Calculated properties

Calculations on S₂I₂ (C2) with r2SCAN yield a total (electronic + ionic) dielectric constant of 7.9.
With PBEsol, we obtain for BaNi2Ge (Pmmn) a ρel-ph (T = 300 K, lowest-resistivity direction) of 13.74 μΩ·cm, a ρ_max/ρ_min over crystal directions of 10.61, a resistivity due to phonon scattering at 77 K, calculated with Ziman's formula of 4.15 μΩ·cm, a temperature coefficient of the phonon-limited resistivity at 300 K of 0.352 % per K, an electron momentum relaxation time at 300 K (Drude model) of 18.5 fs and a plasma frequency (PBEsol) of 3.45 eV.
Calculations on Li₃MgSn₄ (P4/mmm) with r2SCAN yield a r2SCAN logarithmically averaged phonon energy ħω_log of 11.5 meV, a clean-limit London penetration depth (r2SCAN) of 29 nm, a clean-limit coherence length (r2SCAN) of 1020 nm, a spread of SC gap Δ(k) over the FS, r2SCAN of 36 % and a twice the first moment of the Eliashberg function α²F(ω) in r2SCAN of 126 meV².
Calculations on PaB6 (Pm-3m) with r2SCAN yield a mass per unit volume of 7.32 g/cm^3, an E_compound − E_competing phases of 78 meV per atom, a cohesive energy of the solid of 6.63 eV/atom and a Fermi-level density of states of 0.30 per eV per atom.
Calculations on BaSnI4 (P2/c) with r2SCAN+rVV10 yield a bulk modulus B of 21 GPa.
With r2SCAN, we obtain for Ba₇Mg (P4/mmm) a net magnetic moment μ of 0.04 μB/atom.
With r2SCAN, we obtain for Mg₂Zn₃Ga (P6₃/mmc) a spectral width of the hyperbolic region of 0.00 eV, a chroma C* of 2, a CIE L* of 91, a red–green coordinate a* of 1, a b* of -1 and a minimum plasma energy over polarizations of 5.82 eV.
Calculations on CaPd2Si2 (I4/mmm) with PBEsol yield an isochoric thermal pressure coefficient γV at 300 K calculated with PBEsol of 4.18 MPa/K.
With r2SCAN, we obtain for Li₅Cd₂O₄ (P2/c) an electron band mass of 0.59 m_0.
With r2SCAN, we obtain for Li15Cu8Sn6 (Fm-3m) a CIELAB a* − b* of -18.
With r2SCAN+rVV10, we obtain for Na₂CdTe₂ (Ibam) a net magnetic moment μ of 0.00 μB/atom.
With r2SCAN+rVV10, we obtain for LiNbO3-type ZnSnO₃ (R3c) a mass per unit volume of 6.91 g/cm^3, an E_compound − E_competing phases of 23 meV per atom and a cohesive energy of the solid of 4.55 eV/atom.
Calculations on ordered TlI₁.₅Br₀.₅ (I4mm) (gap: HSE06, wavelength: 1550, thickness: 500) with r2SCAN+rVV10 with independent particles and HSE06's gap, at 1550 nm yield a refractive index n at 1550 nm (below the direct band gap) of 2.58 and a double refraction at 1550 nm (if that is longer than the direct-gap wavelength) of 1.099.
Calculations on InPb3 (Pm-3m) with PBEsol yield an electron-phonon-coupling-weighted log-average phonon energy of 5.1 meV, a London penetration depth λL in the clean limit of 35 nm, a coherence length ξ of the defect-free superconductor of 140 nm, a superconducting gap variation over the Fermi surface of 31 % and an electron–phonon coupling constant times mean square phonon energy of 46 meV².
Calculations on NaYbIn4 (P-6m2) with PBE yield a mean atomic volume of 27.2 Å^3/atom.
Calculations on CaMgTl2 (Fm-3m) (wavelength: 555, thickness: 10) with PBEsol, for the best-conducting or the mean polarisation (remark: above a zero of ε1 at 2.73 eV that is too damped to count) yield an Epl of the lowest plasmon mode (best-conducting or average polarization) of 10.55 eV.
Calculations on PtAlP (F-43m) with r2SCAN, from the optical spectrum yield a Drude plasma frequency of 3.70 eV.
Calculations on SrRh₂Pb (Fm-3m) with r2SCAN yield a mean atomic volume of 19.9 Å^3/atom.
Calculations on TaH2 (Fm-3m) with PBEsol with the coupling to phonons yield a Sommerfeld coefficient of 4.11 mJ/(mol K²).
With r2SCAN+rVV10 with independent particles and HSE06's gap, at long wavelengths, we obtain for KAuSnS₄ (P-1) a long-wavelength birefringence in the independent-particle approximation of 0.671 and a static refractive index in the independent-particle approximation of 2.26.
With r2SCAN+rVV10, we obtain for MgHgCd2Te4 (C2) (remark: without LO-TO splitting) a highest optical phonon frequency at Γ of 252 cm⁻¹.
Calculations on thortveitite-type Y₂Si₂O₇ with r2SCAN yield a mean atomic volume of 13.0 Å^3/atom. Experiment gives it a volume of 12.92 Å³/atom (280 K, diffraction).
Calculations on MgPt2Al2 (P-3m1) with PBE yield a mass per unit volume of 9.13 g/cm^3, an E_compound − E_competing phases of 34 meV per atom, a cohesive energy of the solid of 4.78 eV/atom and a Fermi-level density of states of 0.35 per eV per atom.
Calculations on AgPbSeF (P4/nmm) with r2SCAN+rVV10 yield a mean atomic volume of 19.9 Å^3/atom.
Calculations on W₂TcAlSi₅ (I4mm) with r2SCAN yield a mass per unit volume of 8.71 g/cm^3, an E_compound − E_competing phases of 16 meV per atom, a cohesive energy of the solid of 5.88 eV/atom and a Fermi-level density of states of 0.07 per eV per atom.
Calculations on ordered K₀.₅Na₀.₅SbS₂ (P1) with r2SCAN yield a calculated minimum direct band gap of 1.85 eV.
With r2SCAN, we obtain for AgPbO₂ (C2/m) (remark: without LO-TO splitting) a highest optical phonon frequency at Γ of 542 cm⁻¹.
With r2SCAN, we obtain for TiTa₃S₈ (P-3m1) a mass per unit volume of 5.74 g/cm^3, an E_compound − E_competing phases of 8 meV per atom, a cohesive energy of the solid of 5.62 eV/atom and a Fermi-level density of states of 0.46 per eV per atom.
Calculations on LiCo₂O₄ (P2/m) with r2SCAN yield a ΔHf of -1.48 eV/atom.
With LDA, we obtain for yavapaiite-type BaGe(PO₄)₂ a mean atomic volume of 12.5 Å^3/atom. Experiment gives it a volume of 12.95 Å³/atom (293 K, diffraction).
With r2SCAN+rVV10, we obtain for SrPb₂As₂ (P-3m1) a mass per unit volume of 7.04 g/cm^3, an E_compound − E_competing phases of 14 meV per atom and a cohesive energy of the solid of 3.52 eV/atom.
Calculations on ScICl4 (C2/m) with r2SCAN yield an electronic dielectric constant of 3.82.